Crystal & Space group & Functional & Result & measured \\
\hline
zircon-type YbPO4 & - & r²SCAN & a-axis lattice constant 6.823 Å; lattice parameter c 5.974 Å & a = 6.816, c = 5.966 Å (tetragonal) \\
Tl4Ta2S11 & P-1, #2 & PBE0 & a-axis lattice constant 8.230 Å; b lattice parameter 9.189 Å; lattice parameter c 13.364 Å; interaxial angle alpha 72.06 °; β 88.87 °; γ 84.41 ° & - \\
LaCoGe3 & I4mm, #107 & GGA-PBEsol & a-axis lattice constant 4.302 Å; lattice parameter c 9.786 Å & a = 4.351, c = 9.872 Å (tetragonal BaNiSn3 type, 300 K, powder X-ray diffraction) \\
spinel CdIn2O4 & Fd-3m & HSE & a-axis lattice constant 9.189 Å & a = 9.167 Å (spinel) \\
Be & P63/mmc, #194 & r²SCAN-L & a-axis lattice constant 2.256 Å; lattice parameter c 3.554 Å & a = 2.28, c = 3.58 Å (hcp, 298 K) \\
spinel ZnCo2O4 & - & GGA-PBEsol & a-axis lattice constant 8.039 Å & a = 8.108 Å (spinel) \\
delafossite CuInO2 & R-3m, #166 & r²SCAN+rVV10 & a-axis lattice constant 3.292 Å; lattice parameter c 17.303 Å & a = 3.29, c = 17.39 Å (3-layer polytype, powder) \\
NaCl-type LaTe & - & BEEF-vdW & a-axis lattice constant 6.522 Å & a = 6.409 Å (NaCl type) \\